[DFT-PBE] LiCuCl₂ in P3m1, (11-20) facet, 5.8 Å film: conduction band minimum below the vacuum level = 2.86 eV
[rev-vdW-DF2] tetragonal strontium titanium oxide in I4/mcm, (100) facet, 8.2 Å film: conduction band minimum below the vacuum level = 4.05 eV; vs expt.: SrTiO3 (perovskite, Pm-3m): electron affinity 4.1 eV
[DFT-PBE] caesium cadmium bromide (CsCdBr₃) in P6₃/mmc, (10-10) facet, 20.5 Å film: conduction band minimum below the vacuum level = 2.86 eV
[DFT-PBEsol] baddeleyite-type TiO2 in P21/c, (001) surface, 12.3 Å film: conduction band minimum below the vacuum level = 4.97 eV; vs expt.: TiO2 (rutile, P42/mnm): electron affinity 4 eV
[DFT-PBE] ordered Hg₀.₅Zn₀.₅S in P3m1, (11-20) facet, 5.9 Å film: conduction band minimum below the vacuum level = 4.09 eV
[DFT (r2SCAN)] BeZn₂S₃ in P3m1, (11-20) facet, 5.5 Å film: conduction band minimum below the vacuum level = 3.55 eV
[PBE+D3(BJ)] CaPb₃I₈ in P-3m1, free-standing 2D crystal, 1 layer: conduction band minimum below the vacuum level = 3.56 eV
[DFT-PBE] magnesium silicon arsenide (MgSiAs₂), film with its surfaces parallel to the (11-20) planes, about 10 Å thick (on the ordered crystal's own axes): conduction band minimum below the vacuum level = 4.23 eV
[LDA+SOC] rock-salt sodium bromide in Fm-3m, (001) facet, 9.1 Å film: conduction band minimum below the vacuum level = 2.66 eV; vs expt.: NaBr (Fm-3m): electron affinity 0.4 eV (experimental parameter quoted from the review by Poole et al.)
[DFT-PBEsol] silicon-I, (001) facet, 4.1 Å film, hydrogen-capped: conduction band minimum below the vacuum level = 3.51 eV
[DFT (r2SCAN)] stishovite (SiO2) in P42/mnm, (001) surface, 4.0 Å film: conduction band minimum below the vacuum level = 4.57 eV; vs expt.: SiO2 (phase not stated): electron affinity 0.9 eV
[DFT (r2SCAN)] antifluorite lithium sulphide in Fm-3m, (110) facet, 10.1 Å film: conduction band minimum below the vacuum level = 1.67 eV
[DFT-PBE] alpha-quartz germanium oxide in P3₂21, (0001) facet, 11.3 Å film: conduction band minimum below the vacuum level = 5.01 eV
[DFT (LDA)] α-platinum(IV) oxide in P-3m1, free-standing 2D crystal, 1 layer: conduction band minimum below the vacuum level = 5.83 eV
[DFT-PBE] InGaBiI in P6₃mc, (10-10) facet, 4.4 Å film: conduction band minimum below the vacuum level = 4.50 eV
[DFT (LDA)] rutile stannic oxide in P4₂/mnm, (100) facet, 9.5 Å film: conduction band minimum below the vacuum level = 7.03 eV; vs expt.: SnO2 (P42/mnm): electron affinity 4.9 eV
[DFT-PBEsol] SnSSe, free-standing 2D crystal: conduction band minimum below the vacuum level = 5.32 eV
[DFT-PBE] rhombohedral indium sesquioxide, (0001) facet, 4.8 Å film: conduction band minimum below the vacuum level = 4.39 eV; vs expt.: In2O3 (Ia-3): electron affinity 4.5 eV
[HSE06@PBE] tetragonal lead monoxide, free-standing 2D crystal, 2 layers: conduction band minimum below the vacuum level = 2.16 eV
[DFT-PBE] Sn2SSe, sheet (remark: doubtful: the k-points may have missed a band edge, or a crossing of bands): conduction band minimum below the vacuum level = 3.28 eV
[DFT (r2SCAN)] ordered Sn₀.₅Ge₀.₅Se in Cmc2₁, (110) facet, 12.5 Å film: conduction band minimum below the vacuum level = 3.60 eV
[RPBE] InGaAlAs₃ in Imm2, (010) facet, 8.3 Å film: conduction band minimum below the vacuum level = 3.81 eV
[r²SCAN+rVV10] chromium silicon telluride (CrSiTe₃) in R-3, free-standing 2D crystal, 1 layer: conduction band minimum below the vacuum level = 4.42 eV
[PBE+D3] w-aluminum nitride, (11-20) facet, 7.8 Å film: conduction band minimum below the vacuum level = 2.83 eV; vs expt.: AlN (wurtzite, P63mc): electron affinity 1.9 eV (298 K)